Simulation summary

Mn6Ga2CN (P4/mmm), -2.25% uniaxial strain along [001], other dimensions held; rSCAN; density of states within about 0.2 eV of the Fermi energy: 0.609 states/eV per atom; electron spin polarization in an energy window around EF: -29.58 %; largest single-site spin moment (m_max): 2.959 μB
Tl5RbCl5Br (Pmmm); PBE; average volume per atom: 36.0 Å3/atom
rubidium platinum carbide (Rb2PtC2) (No. 164); TPSS; average volume per atom: 27.1 Å3/atom; vs measured: volume 26.08 Å³/atom (diffraction)
intermetallic Pt3AgCuIn (No. 187), at 2.5 GPa; PBEsol; average volume per atom: 15.4 Å3/atom
strontium vanadium rhenium oxide (Sr2VReO6) (No. 225); PBEsol; formation energy from the elements: -2.52 eV per atom
copper zinc tin oxide (Cu2ZnSnO4) (No. 164), under biaxial strain of -0.8% in the (0001) plane; PBEsol; (0001) out-of-plane strain: 0.559 %
zinc pyroarsenate (No. 12), under biaxial strain of -1% in the (010) plane; PBEsol; strain-induced change in total energy: 1.099 meV atom⁻¹; average of the two in-plane principal stresses (tension taken as positive): -1.326 GPa
NaCl-type thallium bromide; r2SCAN; Hill-averaged shear modulus GH: 6.47 GPa; Hill Young's modulus EH: 17.48 GPa; elastic tensor component C11: 44.11 GPa; elastic tensor component C12: 7.07 GPa; elastic tensor component C44: 2.61 GPa; vs measured: TlBr (CsCl type, Pm-3m): shear modulus 8.79 GPa (single crystal, 300 K, Hill average of single-crystal constants, ultrasonic pulse); TlBr (Pm-3m): Young's modulus 23 GPa
MgScAlO4 (R3m), +1.5% biaxial strain in the (0001) plane, other dimensions held; PBEsol; calculated Eg (direct): 4.067 eV
YTaO4 (P21), +1.12% shear strain between [001] and [010]; PET-MAD-S 1.6+D3(BJ) (machine-learned potential); strain-induced change in total energy: 0.318 meV atom⁻¹; shear stress: 0.828 GPa
Mg6 Se1 Te5 (No. 65); LDA; calculated VBM–CBM gap: 0.29 eV
ferberite (iron tungstate), +2% [001] uniaxial strain, lateral dimensions fixed; PBEsol; calculated VBM–CBM gap: 0.00 eV
Zr2Ti4NbN7 (R-3m), +1% biaxial strain in the (0001) plane; PBE; density of states within about 0.4 eV of the Fermi energy: 0.414 states/eV per atom; strain-induced change in total energy: 2.890 meV atom⁻¹; average of the two in-plane principal stresses (tension taken as positive): 4.484 GPa
lanthanum scandium aluminum oxide (La2ScAlO6) (No. 123); PBE; calculated Eg (direct): 2.946 eV
sodium manganese trifluoride (No. 221); PBEsol (remark: doubtful); directional harmonic mean hole mass ⟨1/mh*⟩⁻¹: 2.632 mₑ
Al1 B4 Ga1 N6 (No. 6), under biaxial strain of -1% in the (001) plane; HSE06@PBE; calculated VBM–CBM gap: 4.05 eV
Ta2VC3 (Immm); rVV10; calculated VBM–CBM gap: 0.00 eV
tetragonal lead titanate, under biaxial strain of -2% in the (110) plane; GW (G₀W₀@PBE); calculated VBM–CBM gap: 3.41 eV
NaLuS2 (R-3m), +4.5% uniaxial strain along [1-100], other dimensions held; HSE06@PBE; calculated VBM–CBM gap: 3.44 eV
Ge1 Ir1 Ru1 Si1 (No. 99); PBEsol (remark: without LO-TO splitting); highest-frequency Γ mode without LO–TO splitting: 395 cm^-1
CuInTe2 (R-3m); PBEsol (remark: doubtful); c-axis lattice parameter: 20.23 Å
gallium indium antimonide (GaInSb2) (No. 12); PBE; lattice constant a: 7.954 Å; lattice parameter b: 3.295 Å; c-axis lattice parameter: 8.031 Å; ρ_calc: 6.799 g/cm³; ⟨dNN⟩: 2.949 Å; angle β between the conventional lattice vectors a and c: 96.58 °
cubic trivanadium silicide, under biaxial strain of +1% in the (111) plane; PET-MAD-S 1.6 (machine-learned potential) (remark: without LO-TO splitting); highest-frequency Γ mode without LO–TO splitting: 358 cm^-1
intermetallic FePtNi2 (No. 166); PET-OMat-S (machine-learned potential); average volume per atom: 12.5 Å3/atom
Al3 As2 P1 (No. 156); revPBE; electron effective mass: 0.34 mₑ
C3 Hf5 Si2 (No. 12), at 3 GPa; PET-OMAD-S (machine-learned potential); average volume per atom: 14.4 Å3/atom
InGaSeTe (P-6m2); r²SCAN+D3(BJ) (remark: doubtful: it includes the strain energy of another functional's geometry); formation energy from the elements: -0.54 eV per atom
B2AlSb3 (P3m1); LDA (remark: doubtful); density of states within about 0.4 eV of the Fermi energy: 0.119 states/eV per atom
wurtzite indium nitride (No. 186); PET-OMAD-S+D3(BJ) (machine-learned potential); lowest Γ-point phonon frequency excluding acoustic modes (imaginary reported as negative): 77.86 cm^-1
Co4 Ge1 Si1 (No. 187), at 6 GPa; MACE-MPA-0 (machine-learned potential); average volume per atom: 11.0 Å3/atom
Cd1 Cs2 O6 Se2 (No. 166); LDA; ρ_calc: 5.452 g/cm³; ⟨dNN⟩: 2.013 Å; lattice constant a: 5.752 Å; c-axis lattice parameter: 20.16 Å; average nearest-neighbor distance at the 9-coordinate Cs site: 3.121 Å; vs measured: a = 5.825, c = 20.801 Å (298 K, diffraction)
Au2PbPAs (Amm2), on the lattice of Au2PbPSb; PBEsol; density of states within about 0.2 eV of the Fermi energy: 0.415 states/eV per atom